Calculated properties

At the MACE-MPA-0 (machine-learned potential) level, trigonal MnZn4S5 in P3m1 shows an atomic volume of 20.6 Å^3/atom.
At the SevenNet-l3i5 (machine-learned potential) level, ScGa3N4 in Pm-3m (+0.5% biaxial strain in the (110) plane) shows an atomic volume of 10.4 Å^3/atom.
At the PBE+D3(BJ) level, BiTe in P-3m1 (-1.5% biaxial strain in the (0001) plane) shows an atomic volume of 33.0 Å^3/atom. Experiment gives unstrained BiTe (P-3m1) a volume of 33.94 Å³/atom (diffraction).
According to PET-OMat-S (machine-learned potential), ZrWC2 in P-6m2 (-1% biaxial strain in the (0001) plane) has an atomic volume of 11.7 Å^3/atom.
According to r2SCAN+D3(BJ), MoS2 in P21/m has an atomic volume of 18.1 Å^3/atom. In the lab, MoS2 (R3m) shows a volume of 17.73 Å³/atom (diffraction).
According to PET-OMat-S (machine-learned potential), rhombohedral CdTiBi2 in R-3m has an atomic volume of 26.5 Å^3/atom.
At the MEAM (force field) level, hexagonal AlN (aluminum nitride) in P63/mmc (started as NiAs type) shows an atomic volume of 9.0 Å^3/atom. Measurements on AlN (P63mc) find a volume of 10.43 Å³/atom (diffraction).
At the DFT-PBEsol level, orthorhombic Ta3CN2 in Amm2 (+1.6% uniaxial strain along [100]) shows an atomic volume of 11.6 Å^3/atom.
At the MACE-MPA-0 (machine-learned potential) level, trigonal InGaN2 in P3m1 shows an atomic volume of 13.9 Å^3/atom.
According to DFT-PBE, monoclinic YSc2N3 in C2/m (+1% biaxial strain in the (001) plane) has an atomic volume of 12.8 Å^3/atom.
According to DFT-PBEsol, B1 cadmium telluride has an atomic volume of 27.1 Å^3/atom. As measured, CdTe (F-43m) has a volume of 34.01 Å³/atom (diffraction).
At the SevenNet-l3i5+D3(BJ) (machine-learned potential) level, trigonal ZnAl2SnO6 in P-3m1 (-2% biaxial strain in the (0001) plane) shows an atomic volume of 11.1 Å^3/atom.
At the PET-OMat-S (machine-learned potential) level, orthorhombic InGa3P3Sb in Pmm2 (+2.4% uniaxial strain along [100]) shows an atomic volume of 24.4 Å^3/atom.
According to DFT-PBEsol, epsilon-iron has an atomic volume of 9.9 Å^3/atom. When Fe (Im-3m) is measured, the volume is 11.64 Å³/atom (10 K, diffraction).
According to DFT-r2SCAN, NiAs-type chromium antimonide has an atomic volume of 21.1 Å^3/atom. Measurements on it find a volume of 19.88 Å³/atom (diffraction).
According to DFT-PBEsol, monoclinic Hf3Nb2Cr3N8 in Pm has an atomic volume of 10.1 Å^3/atom.